Formula & Space group & Case & Theory & Result & experimental value \\
\hline
calcite-type CdCO$_{3}$ & - & +0.75% axial strain in the [0001] direction & optB88-vdW & V/N 11.8 Å3/atom & unstrained CdCO3 (R-3c): volume 11.39 Å³/atom (diffraction) \\
TiRhIrAl & P4mm, no. 99 & with the lattice vectors of TiRhCoAl & PBE & mean density of states in a window of roughly ±0.2 eV centred on E$_{F}$ 0.812 states/eV per atom; average Fermi velocity 2.972 10⁵ m/s & - \\
pyrite-type RuS$_{2}$ & - & - & PET-OMAD-S (machine-learned potential) & V/N 14.5 Å3/atom & volume 14.72 Å³/atom (diffraction) \\
MoSiAs & P4/nmm, no. 129 & with the lattice vectors of TaSiAs & PBEsol & average nearest-neighbor distance 2.579 Å; mean distance between the molybdenum site and the 9 closest atoms 2.672 Å & - \\
fcc Ag & - & - & PBEsol & average Fermi velocity 14.12 10⁵ m/s; shear modulus (VRH average) 35.68 GPa; E$_{VRH}$ 97.38 GPa; single-crystal elastic constant C11 145.2 GPa; single-crystal elastic constant C12 107.2 GPa; single-crystal elastic constant C44 54.32 GPa & shear modulus 29 GPa (polycrystal, cast block, average over directions, torsion), Young's modulus 83 GPa (fcc), C11 122.2 GPa (fcc, single crystal, 298 K, adiabatic), C12 90 GPa (fcc, single crystal), C44 46 GPa (fcc, single crystal) \\
α-quartz SiO$_{2}$ & - & ε$_{biax}$ = +1.5% in the (0001) plane & PBEsol & ΔE vs. the undeformed cell 0.798 meV atom⁻¹; mean in-plane stress (negative in compression) 1.047 GPa & - \\
cubic CdF$_{2}$ & - & - & PBEsol & directional harmonic mean hole mass ⟨1/m$_{h}$*⟩⁻¹ 2.744 mₑ; shear modulus (VRH average) 31.68 GPa; E$_{VRH}$ 86.68 GPa; single-crystal elastic constant C11 181.8 GPa; single-crystal elastic constant C12 73.52 GPa; single-crystal elastic constant C44 21.78 GPa & shear modulus 32.62 GPa (fluorite, 295 K, Hill average of single-crystal constants, ultrasonic pulse), C11 186 GPa (fluorite, single crystal, 300 K, ultrasonic), C12 68 GPa (fluorite, single crystal, 300 K, ultrasonic), C44 21.8 GPa (cubic) \\
Mg$_{3}$PbS$_{4}$ & Pm$\bar{3}$m, no. 221 & - & MACE-MPA-0 (machine-learned potential) & transverse elastic wave velocity in the polycrystal 2.845 km/s; Debye characteristic temperature from elastic data 343.1 K & - \\